Sc5GaN6 in P2/m / HSE03 / computed VBM–CBM gap: 1.1 eV
α-tin, -1.5% [111] uniaxial strain / DFT-PBE / computed VBM–CBM gap: 0.0 eV; vs lab value: unstrained Sn (α (gray tin), Fd-3m): band gap = 0.0 eV (zero-gap)
monoclinic Mo2S3Se in P2_1/m, (001) biaxial strain, ε = -2.4% / HSE06@PBE / computed VBM–CBM gap: 1.4 eV; vs lab value: Mo2S3Se (alloy, P63/mmc): optical gap = 1.79 eV (1 layer, photoluminescence)
BaCaTi2O6 in P4/mmm / LAK / computed VBM–CBM gap: 2.4 eV
trigonal HfSnS3Se in P3m1, with the lattice vectors of TiSnS3Se / vdW-DF2 / computed VBM–CBM gap: 0.4 eV
cubic Cd4S3Se in P-43m, +1% [110] uniaxial strain / HSE06@PBE / computed VBM–CBM gap: 1.7 eV
monoclinic Zr8C3N5 in C2/m, ordered, space group C2/m, 29% unlike pairs / WC / computed VBM–CBM gap: 0.0 eV
orthorhombic Ag6SnSb in Pmm2 / DFT-PBE / computed VBM–CBM gap: 0.0 eV
cubic barium bismuthate in Fm-3m / revTPSS / computed VBM–CBM gap: 0.0 eV
Ga8Te3Se3S2 in Pm, +6.75% shear strain between [100] and [010] / HSE06@PBE / computed VBM–CBM gap: 1.1 eV
trigonal Sn3S2Se4 in P3m1, -0.75% [1-100] uniaxial strain / r2SCAN+D3(BJ) / computed VBM–CBM gap: 0.9 eV
rhodochrosite (MnCO3) in R-3c / PBE0 (remark: not the ground state) / computed VBM–CBM gap: 5.6 eV
orthorhombic HfSnO4 in Cmmm, (100) biaxial strain, ε = +1.6% / PBE0@PBE / computed VBM–CBM gap: 4.5 eV
wurtzite beryllium selenide / DFT-HSE06 / computed VBM–CBM gap: 4.1 eV; vs lab value: BeSe (F-43m): band gap = 4.2 eV
orthorhombic Cd2ZnTe3 in Imm2, (010) biaxial strain, ε = -1% / HSE06@PBE / computed VBM–CBM gap: 1.6 eV
trigonal molybdenum sulfide selenide in P-3m1, (0001) biaxial strain, ε = +3.6% / GLLB-SC / computed VBM–CBM gap: 0.6 eV; vs lab value: MoSeS (Janus 1H monolayer, P3m1): optical gap = 1.75 eV (monolayer, 77 K, photoluminescence)
tetragonal Ca3BiTaO7 in I4mm, under 0.5 GPa / vdW-DF-C09 / computed VBM–CBM gap: 0.0 eV
HfPd2 in I4/mmm / DFT-r2SCAN / computed VBM–CBM gap: 0.0 eV
rhombohedral lanthanum gallate in R-3c / DFT-HSE06 / computed VBM–CBM gap: 5.1 eV; vs lab value: LaGaO3 (Pnma): band gap = 4.4 eV
L12 AgAu3 in Pm-3m, +0.5% biaxial strain in the (001) plane / DFT-PBE / computed VBM–CBM gap: 0.0 eV
rhombohedral BePbAs2 in R3m, -3.6% [11-20] uniaxial strain / DFT-r2SCAN / computed VBM–CBM gap: 0.0 eV
monoclinic CuMnO2 in C2/m, sheared by +3.6% between the [001] and [010] axes / DFT-r2SCAN (remark: not the ground state) / computed VBM–CBM gap: 0.2 eV
tetragonal SnGeO4 in I-4m2, +2.4% [001] uniaxial strain / HSE06@PBE / computed VBM–CBM gap: 2.5 eV
trigonal WMoSSe3 in P3m1, ε_biax = +2% in the (0001) plane, all other strains zero / GLLB-SC / computed VBM–CBM gap: 1.1 eV
B2 rhodium aluminide / r2SCAN+rVV10 / computed VBM–CBM gap: 0.0 eV
wurtzite boron phosphide / HSE06+D3(BJ) / computed VBM–CBM gap: 1.7 eV; vs lab value: BP (adamantine, F-43m): band gap = 2.0 eV (300 K)
BaIn2Te4, two-dimensional (2D) nanosheet / PBE0@PBE / computed VBM–CBM gap: 1.8 eV
silicon / PBE+SOC / computed VBM–CBM gap: 0.5 eV; vs lab value: band gap = 1.14 eV (undoped)
trigonal Ga2AlN3 in P3m1, ε_biax = +4.5% in the (0001) plane, all other strains zero / GW (G0W0@PBE) / computed VBM–CBM gap: 2.7 eV; vs lab value: Ga2AlN3 (alloy, P63mc): band gap = 4.09 eV (film, photoluminescence peak)
Na3LiI4 in R-3m / PBE+D3(BJ) / computed VBM–CBM gap: 4.1 eV
LiBSiO4 in I-4 / DFT-PBEsol / computed VBM–CBM gap: 6.5 eV
orthorhombic Ga2B3P5 in Imm2, +2.4% [001] uniaxial strain / DFT-r2SCAN / computed VBM–CBM gap: 0.4 eV